DFT results

With r2SCAN+rVV10, we obtain for Bi3Te4 (Cmmm) a Fermi-level density of states of 0.41 per eV per atom.
With r2SCAN+rVV10, we obtain for BaCuSe4Ta (P2_1/m) a V/N of 27.5 Å³ per atom.
Calculations on Rh5Sr8 (Pm-3m) with r²SCAN yield an intensity reflection coefficient at 450 nm of 42 %, an intensity reflection coefficient at 550 nm of 46 %, an intensity reflection coefficient at 633 nm of 57 % and an intensity reflection coefficient at 650 nm of 58 %.
Calculations on AgGe4La2Zn3 (P-4m2) with r²SCAN yield an unscreened intraband plasma energy of 4.42 eV, a lowest of the three principal unscreened plasma energies of 1.59 eV, a first (lowest) plasmon energy of 13.90 eV, a solar absorptance of an opaque sample of 40 %, a T_vis of a 10 nm film of 18 % and a width of the hyperbolic region of 0.23 eV.
With r²SCAN, we obtain for Cu2Ni2Zn3 (Cmmm) a Ni 3d partial density of states at the Fermi level per eV per Ni atom of 0.46, a Cu 3d partial density of states at the Fermi level per eV per Cu atom of 0.073 and a Zn 3d partial density of states at the Fermi level per eV per Zn atom of 0.010.
Calculations on Br4CoRbTl (P2_1/m) with r2SCAN+U+rVV10 yield an EFG Vzz (Rb) of -3.00 ×10²¹ V/m², a Rb quadrupolar asymmetry parameter ηQ of 0.32, an unsigned quadrupole coupling constant (QCC) of Rb of 9.70 MHz, a max. NQR freq. (Rb) of 4.93 MHz, an EFG Vzz (Tl) of -2.61 ×10²¹ V/m² and a Tl quadrupolar asymmetry parameter ηQ of 0.08.
With r²SCAN, we obtain for ordered In0.5Al0.5O (R-3m) a volume-normalised absorption cross-section of a small spherical particle in water over 400–700 nm of 7.7 μm²/μm³ and a volume-normalised absorption cross-section of a small spherical particle in water over 700–1350 nm of 3.3 μm²/μm³.
In the lab, As6Ru7U4 (Im-3m) shows a volume of 16.85 Å³/atom (diffraction). With r²SCAN, we obtain for As6Ru7U4 (Im-3m) a V/N of 17.1 Å³ per atom.
Calculations on F5N3OZr4 (P2_1/c) with r2SCAN shifted to the HSE06 gap yield an index of refraction at 589 nm approximately perpendicular to the bc-plane of 2.07, a refractive index for 589 nm light polarised parallel to the b-axis of 2.37 and a refractive index at 589 nm at 3° to the c axis of 2.38.
With r²SCAN, we obtain for BaMg2PtAg (I4mm) a volume-normalised absorption cross-section of a small spherical particle in water over 400–700 nm of 32 μm²/μm³ and a volume-normalised absorption cross-section of a small spherical particle in water over 700–1350 nm of 4.4 μm²/μm³.
Calculations on Sr2FeAmO6 (Fm-3m) with HSE06 yield a max abs(m) in Am atomic spheres of 4.15 μ_B and a max abs(m) in Fe atomic spheres of 3.92 μ_B.
With r²SCAN, we obtain for FrInPb (P4/nmm) a volume-normalised absorption cross-section of a small spherical particle in water over 400–700 nm of 17 μm²/μm³ and a volume-normalised absorption cross-section of a small spherical particle in water over 700–1350 nm of 5.3 μm²/μm³.
With r²SCAN, we obtain for Al4CoPtY2 (Amm2) an Y 4d electron count per atom (filled states) of 2.1, an occupied Y 4d band center relative to the Fermi level of -2.25 eV, a Co 3d electron count per atom (filled states) of 8.0, an occupied Co 3d band center relative to the Fermi level of -1.37 eV, a Pt 5d electron count per atom (filled states) of 9.0 and an occupied Pt 5d band center relative to the Fermi level of -4.27 eV.
With HSE06, we obtain for ganomalite (Ca5MnO33Pb9Si9) a calculated direct band gap of 3.54 eV and a calculated electronic band gap Eg with SOC included of 3.40 eV.
With r²SCAN, we obtain for Mg2AgAu (Fm-3m) a minimum magnesium–silver bond distance d_min of 2.84 Å and a minimum magnesium–gold bond distance d_min of 2.84 Å.
With r2SCAN+U, we obtain for BeFe2PaO6 (P1) an electron effective mass along an axis tilted 4 degrees from [01−1] of 15 m₀.